Calculated properties

With hybrid DFT (HSE06), we obtain for CuAlTeSe (Cc) a computed least direct gap of 2.18 eV, a computed band gap with spin-orbit coupling of 2.07 eV, a density of 5.00 g/cm³ and an energy above competing phases of 16 meV/atom.

Calculations on the (10-11) surface plane of Ca2Zn15Al2 (#166) with DFT (r2SCAN) (remark: on (10−11), next to Al, Ca and Zn) yield a barrier to splitting gaseous N2 in r2SCAN of 1.54 eV, a barrier to splitting adsorbed N2 in r2SCAN of 1.81 eV, a transition-state energy for splitting N2 in r2SCAN of 1.542 eV and an energy of N2's fragments side by side in r2SCAN of -0.44 eV.

With DFT (r2SCAN), we obtain for LiIr (P-6m2) a shear modulus of 66 GPa and a Young's modulus of 173 GPa.

With hybrid DFT (HSE06), we obtain for Ag2HgSe2 (#14) a computed band gap of 0.81 eV.

With DFT (r2SCAN), we obtain for MgHfN2 (I41/amd) a bulk modulus of 206 GPa.

Calculations on the (01-18) surface plane of Ti3WC4 (#166) with r2SCAN+rVV10 yield a work function of 4.02 eV.

Calculations on V6ReGa (#200) with DFT (r2SCAN) yield a density of 8.62 g/cm³, an energy above competing phases of 43 meV/atom, a cohesive energy of 5.05 eV/atom and a states at Fermi level of 0.70 per eV per atom.

With DFT (r2SCAN), we obtain for Ni3CoO6 (#148) a volume of 8.8 Å³/atom.

With hybrid DFT (HSE06), we obtain for Rb2Se5 (#19) a computed least direct gap of 1.69 eV.

With DFT-PBEsol, we obtain for BaMg4Ge2 (#136) a bulk modulus of 46 GPa.

With r2SCAN+rVV10, we obtain for calcium ferrite-type strontium indate a shear modulus of 73 GPa and a Young's modulus of 190 GPa.

With DFT (r2SCAN), we obtain for the (001) surface of Hf2Co3Ni4 (C2/m) (remark: on (001), O next to Hf, H to Hf and Ni) a barrier to splitting adsorbed H2O in r2SCAN of 0.41 eV and a transition-state energy for splitting H2O in r2SCAN of -0.322 eV.

Calculations on the (101) surface of PbPt7(SO4)8 (P-1) with DFT (r2SCAN) (remark: perhaps lowered by a distortion) yield a surface energy of 0.58 J/m2.

With hybrid DFT (HSE06), we obtain for Zn4TeSe3 (I-42m) a computed least direct gap of 2.24 eV.

Calculations on Ge2Te3 (#162) with r2SCAN+D4 yield a density of 5.89 g/cm³, an energy above competing phases of 20 meV/atom and a states at Fermi level of 0.40 per eV per atom.

With DFT (r2SCAN), we obtain for Ca3Ni4As4 (#71) a volume of 17.6 Å³/atom.

Calculations on the (021) surface plane of La3AgSn3 (#63) with DFT (r2SCAN) yield a surface energy of 0.79 J/m2.

With DFT (r2SCAN), we obtain for Ca3Pt2Ge3 (#63) a volume of 21.0 Å³/atom.

With DFT (r2SCAN), we obtain for the (001) surface of Ta2NbAu2 (I4/mmm) a work function of 4.80 eV.

Calculations on F substituting for O in anatase titanium dioxide with the study of a defect (r2SCAN, against HSE06's band edges) yield a defect's formation energy in mid-gap, under the growth that favours it of -1.65 eV.

Calculations on the (010) surface of Fe3Al2Si3 (P-1) with RPBE (remark: on (010), C next to Al and Fe, H to Fe) yield an energy of CH4's fragments side by side in RPBE of 0.36 eV.

Calculations on ReSi23O48 (#1) with DFT (r2SCAN) (remark: the magnetic order is undecided) yield a largest atomic moment of 0.41 μB, a magnetisation of 0.01 T and a lead of parallel spins over the best other order of 0.0 meV per magnetic atom.

Calculations on Li2PbGeO4 (#121) (start: r²SCAN) with G0W0 from r2SCAN yield a least direct gap by G0W0 from r2SCAN of 5.04 eV and an excess of the least direct gap over the band gap by G0W0 from r2SCAN of 0.47 eV.

With DFT (r2SCAN), we obtain for ordered Ga0.25Al0.75N (#6) a flatness of the equilibrium shape of 1.03 and a share of the equilibrium shape on its main form of face of 24 %.

Calculations on the (100) surface plane of ordered Mg0.5Cd0.5Te0.75Se0.25 (#115) with r2SCAN+rVV10 yield a surface energy of 0.44 J/m2.

With the study of a defect in DD-RSH-CAM (with r2SCAN's lattice and size correction), we obtain for Hf substituting for Nb in ordered LiTa0.75Nb0.25O3 (#146) a defect's donor level by DD-RSH-CAM, below the conduction-band bottom of 4.59 eV, a defect's acceptor level by DD-RSH-CAM, above the valence-band top of 1.90 eV and a defect's deepest level by DD-RSH-CAM, from the nearer band edge of 1.90 eV.

Calculations on the (010) surface plane of NaBi3O4Br2 (#63) with DFT (r2SCAN) yield a surface energy of 0.30 J/m2.

Calculations on Ga11TiSe30 (#1) with r2SCAN+rVV10 yield a net moment of 0.00 μB/atom.

With hybrid DFT (HSE06), we obtain for Ga2AlN3 (#44) a computed least direct gap of 3.77 eV and a computed band gap with spin-orbit coupling of 3.76 eV. In the lab, Ga2AlN3 (alloy, P63mc) shows a band gap of 4.09 eV (film, photoluminescence peak).

With DFT (r2SCAN), we obtain for the (011) surface of BaB4Se7 (Pmn21) (remark: may be polar) a surface energy of 0.44 J/m2.

Calculations on Nd8Cr7RuO24 (#2) with r2SCAN+U yield a density of 7.13 g/cm³ and an energy above competing phases of 14 meV/atom.

With DFT (r2SCAN), we obtain for ZnNiPt2O6 (#146) (remark: the magnetic order is undecided) a net moment of 0.20 μB/atom.